First-principles data

According to PBE+D3(BJ), CaSe2 in I4/mmm (+2% uniaxial strain along [001]) has a cell volume per atom of 25.6 Å³ per atom.
At the PET-OMAD-S (machine-learned potential) level, GeSi2 in P3m1 shows a cell volume per atom of 20.8 Å³ per atom.
At the DFT-PBE level, Al4NPSb2 in R3m (under 1 GPa) shows an average DOS within approximately ±0.2 eV of the Fermi level of 0.136 states/eV per atom.
According to rSCAN, alpha-quartz SiO2 in P3221 (remark: doubtful: it includes the strain energy of another functional's geometry) has an energy relative to the P6222 phase of -14.44 meV per atom.
At the DFT-PBE level, yttrium scandium nitride (Y3Sc4N7) in R-3m (R-3m configuration, 43% heteroatomic pairs) shows a ρ of 5.011 g/cm³, a mean nearest-neighbour (NN) spacing of 2.326 Å, a lattice parameter a of 3.317 Å and a lattice parameter c of 56.82 Å.
According to rev-vdW-DF2, MgGeTe3 in Pm has a lattice parameter a of 10.00 Å, a unit-cell edge length b of 4.327 Å, a lattice parameter c of 13.88 Å, a ρ of 5.305 g/cm³, a mean nearest-neighbour (NN) spacing of 2.828 Å and a lattice parameter β (conventional cell) of 90.71 deg.
According to DFT-PBE, In3B3N5As in P3m1 has a cell volume per atom of 12.3 Å³ per atom.
At the DFT-r2SCAN level, KCaZrTaO6 in F-43m (under 6 GPa) shows a cell volume per atom of 13.0 Å³ per atom.
At the PET-OMAD-S+D3(BJ) (machine-learned potential) level, Ag3VO4 in C2/c (-2.25% biaxial strain in the (001) plane) shows a cell volume per atom of 13.1 Å³ per atom. When unstrained Ag3VO4 (C2/c) is measured, the volume is 14.58 Å³/atom (100 K, diffraction).
At the LDA (VWN) level, Si2CGe in P-4m2 (+1% (001) biaxial strain) shows a theoretical electronic band gap of 0.00 eV.
At the vdW-DF-cx level, Hg2SeTe in Pmmm shows a theoretical electronic band gap of 0.00 eV.
According to RPBE, a nanosheet of vanadium tin sulfide (VSn3S8) (strained +0.75% along both in-plane axes) (remark: doubtful: the cells may be in different spin or electronic states, so their differences needn't come from the stated change) has an average DOS within approximately ±0.2 eV of the Fermi level of 0.322 states/eV per atom, a spin polarization ratio near the Fermi energy of 98.21 % and a largest atomic spin magnetic moment of 0.904 μB.
According to PET-OMat-S (machine-learned potential), h-zirconium ruthenium phosphide in P-62m has a cell volume per atom of 15.3 Å³ per atom.
At the DFT (LDA) level, Ge2VSbTe5 in P3m1 (-1.6% biaxial strain in the (0001) plane) shows a magnetic moment per atom of 0.23 μ_B/atom.
At the MACE-MPA-0 (machine-learned potential) level, TiCSi2O8 in C2 shows a modulus of rigidity (Hill average) of 33.02 GPa and a modulus of elasticity (Hill average) of 70.11 GPa.
According to DFT-r2SCAN, Hf3TeSSe4 in Cm (remark: doubtful: it includes the strain energy of another functional's geometry) has an E_f of -1.50 eV atom⁻¹.
At the LAK level, the Ti-Cu compound TiCu in Pmma (remark: doubtful: it includes the strain energy of another functional's geometry) shows an E_f of -0.05 eV atom⁻¹. Measurements on TiCu (P4/nmm) find a formation enthalpy of -19.2 kJ/mol (powder, high-temperature calorimetry).
According to DFT (LDA), magnesium mercury selenide (MgHgSe2) in P-4m2 (remark: without LO-TO splitting) has a highest-frequency Γ mode without LO–TO splitting of 289 cm⁻¹.
According to DFT-PBE, GeSc2Te4 in I-4m2 has a cell volume per atom of 29.2 Å³ per atom.
At the DFT-PBE level, GaAlAsSb in P3m1 shows a theoretical electronic band gap of 0.15 eV.
According to PET-MAD-S 1.6 (machine-learned potential), InScAl2O6 in P21/c (+1% biaxial strain in the (001) plane) (remark: without LO-TO splitting) has a highest-frequency Γ mode without LO–TO splitting of 803 cm⁻¹.
At the DFT (LDA) level, CoNiGeSi in Pmn2_1 shows an E_f of -0.51 eV atom⁻¹.
At the DFT-PBEsol level, the Au-Ag compound AuAg in Pm-3m (remark: doubtful) shows an average electron speed at the Fermi level of 11.23 10⁵ m/s.
According to DFT-PBEsol, a nanosheet of NbSeTe (keeping the ReSeTe lattice) has a mean nearest-neighbour (NN) spacing of 2.652 Å, a thickness d from the bottommost to the topmost atom of 3.980 Å and an average distance from the Nb site to its 8 nearest neighbors of 2.828 Å.
At the DFT (LDA) level, In2SeS in Pmn2_1 shows an electron effective mass of 0.18 m₀.
At the RPBE level, TiMoN2 in P-3m1 (on the lattice of ZrMoN2) (remark: doubtful) shows an average DOS within approximately ±0.2 eV of the Fermi level of 0.367 states/eV per atom.
At the DFT-PBEsol level, cadmium zinc sulfide (CdZnS2) in P-6m2 (keeping the HgZnS2 lattice) shows a mean nearest-neighbour (NN) spacing of 2.407 Å and an average distance from the Cd site to its 3 nearest neighbors of 2.407 Å.
According to DFT-PBEsol, tantalum cobalt phosphide (Ta2Co12P7) in P-6 (remark: doubtful: the average over energy may be far from the value at the Fermi level itself, and can even change the other way) has a spin polarization ratio near the Fermi energy of -14.30 %.
According to DFT-PBE, NbTaSiGe in Pmmm has an E_f of -0.20 eV atom⁻¹.
At the PET-OMat-S (machine-learned potential) level, HfZr in P-6m2 shows an E_f of 0.00 eV atom⁻¹.
At the DFT-r2SCAN level, defect chalcopyrite zinc indium selenide shows a hole effective mass mh* harmonically averaged over directions of 0.319 m₀.
At the MACE-MPA-0+D3(BJ) (machine-learned potential) level, In3P2As in I-4m2 shows an elastic modulus C44 of 36.39 GPa, a Poisson's ratio (Voigt–Reuss–Hill average) of 0.332, a Vickers hardness (empirical model) of 3.903 GPa, a longitudinal wave speed cL in a polycrystal of 4.544 km s⁻¹, a transverse acoustic velocity vT in polycrystalline form of 2.280 km s⁻¹ and a Debye temperature from elastic constants of 254.4 K.